Simulation summary

TiHfCr2N4 (P2/m, #10), +1.2% [100]/[010] shear strain by DFT (PBEsol) (remark: doubtful) -> density of states within about 0.2 eV of the Fermi energy 0.254 states/eV per atom, electron spin polarization in an energy window around E_F -62.81 %, maximum site-projected spin moment 2.520 μB
AuYNa2Cl6 (Fm-3m, #225) by DFT (PBE) -> average electron effective mass 0.39 mₑ
rock salt LaP (Fm-3m, #225), +1.2% equibiaxial strain in (001) by PET-OMat-S (machine-learned potential) -> mean atomic volume 28 Å^3/atom; vs measured: unstrained LaP (Fm-3m): volume 27.34 Å³/atom (diffraction)
Ga3InAs2Sb2 (P3m1, #156), +0.8% equibiaxial strain in (0001) by PW91 -> mean atomic volume 29 Å^3/atom
V3HfN4 (Cmmm, #65), constrained to the HfTi3N4 lattice by DFT (PBEsol) (remark: doubtful) -> density of states within about 0.2 eV of the Fermi energy 0.754 states/eV per atom, electron spin polarization in an energy window around E_F 39.47 %, maximum site-projected spin moment 0.900 μB
SnAu4SiSb4 (Amm2, #38) by DFT (PBE) (remark: doubtful: it includes the strain energy of another functional's geometry) -> formation energy 0.1 eV per atom
PbSn3Ga4 (I-42m, #121) by MACE-MPA-0 (machine-learned potential) -> mean atomic volume 25 Å^3/atom
ZnCd4SeS4 (Cm, #8), -2.4% [010] uniaxial strain by DFT (PBEsol) -> mean atomic volume 24 Å^3/atom
SnMgN2 (P-4m2, #115) by revPBE -> average electron effective mass 0.12 mₑ
SiGe (P3m1, #156) by GFN1-xTB (tight binding) -> mean atomic volume 23 Å^3/atom
GaIr4Zr (F-43m, #216) by PET-OMat-S (machine-learned potential) -> lowest zone-centre optic mode frequency (negative when imaginary) -104.1 cm^-1
Cd2SSe (P4/mmm, #123), at 2 GPa by DFT (PBEsol) (remark: doubtful) -> density of states within about 0.2 eV of the Fermi energy 0.117 states/eV per atom